| compound | symmetry | theory | volume [Å3/atom] | observed |
|---|---|---|---|---|
| NiZr6Te2 | P-62m | r²SCAN | 21.3 | - |
| GaRh2Sc | Fm-3m | r²SCAN | 14.8 | - |
| Sn3Pt12Ti | P4/mmm | r²SCAN | 16.0 | - |
| Zn16NiZr2 | R3m | r²SCAN | 14.5 | - |
| perovskite RhEuO3 | - | r²SCAN | 11.9 | volume = 11.71 Å³/atom (294 K, diffraction) |
| Zn2RbCs3Ge2 | Pm | r²SCAN | 37.7 | - |
| Ag2CaSr4 | P2_1/m | r²SCAN | 39.5 | - |
| Pd4Cu3Ge | I4/mmm | r²SCAN | 13.5 | - |